When Mg1 O3 Sn1 (space group R32) (+1.2% uniaxial deformation along [112̄0]) is calculated with HSE06@PBE, the computed minimum direct band gap is 3.977 eV.

As measured, unstrained CeO2 (cubic fluorite, Fm-3m) has a smallest direct gap of 3.27 eV (powder, UV-vis absorption). We ran PBEsol on ceria (CeO₂) ((001) plane strained biaxially by +1%) and found that its computed minimum direct band gap is 1.990 eV.

We ran HSE06@PBE on C2 Cd1 O6 Zn1 (space group R3̄) and found that its computed minimum direct band gap is 5.811 eV.

When Al1 Ga3 P4 (space group P3m1) is calculated with GW (G0W0 from PBEsol), the computed minimum direct band gap is 2.300 eV.

When O8 Si2 Sn1 Zr1 (space group Immm) ((001) plane strained biaxially by -3%) is calculated with HSE06@PBE, the computed minimum direct band gap is 5.079 eV.

When Zr4HfO10 (space group Immm) (at 12 GPa) is calculated with LAK, the computed minimum direct band gap is 4.303 eV.

We ran PBE0@PBE on Ge2 N4 Si1 (space group P2₁/m) ((001) plane strained biaxially by -0.75%) and found that its computed minimum direct band gap is 5.300 eV.

When Mo1 Se1 Te1 (space group P6̄m2) (under biaxial strain of +3.6% in the (0001) plane, other dimensions fixed) is calculated with HSE06@PBE (remark: doubtful: the step to a band edge, which was taken from another method's bands, may not hold here), the computed minimum direct band gap is 0.786 eV.

In the lab, unstrained TiO2 (anatase, I41/amd) shows a smallest direct gap of 3.5 eV. When anatase TiO2 (space group I41/amd) (-1.6% biaxial strain in the (100) plane) is calculated with mBJ, the computed minimum direct band gap is 3.537 eV.

We ran HSE06@PBE on Cs4 O6 S1 W1 (space group P3) and found that its computed minimum direct band gap is 3.624 eV.

We ran GW (G0W0 from PBE) on C4 Si3 Sn1 (space group P4̄3m) and found that its computed minimum direct band gap is 2.474 eV.

We ran r2SCAN on SiGe (space group Pm) and found that its computed minimum direct band gap is 0.540 eV.

When Ba1 Hf2 O6 Sr1 (space group I4̄2m) ((110) plane strained biaxially by -1%) is calculated with PBEsol0, the computed minimum direct band gap is 6.043 eV.

We ran HSEsol on In2GaPAs2 (space group P3m1) (+1% uniaxial strain along [0001]) and found that its computed minimum direct band gap is 0.560 eV.

When B5AlP4As2 (space group Cm) is calculated with HSE06@PBE, the computed minimum direct band gap is 2.194 eV.

We ran HSE06 on Al5 Ga1 N6 (space group P3m1) and found that its computed minimum direct band gap is 4.828 eV.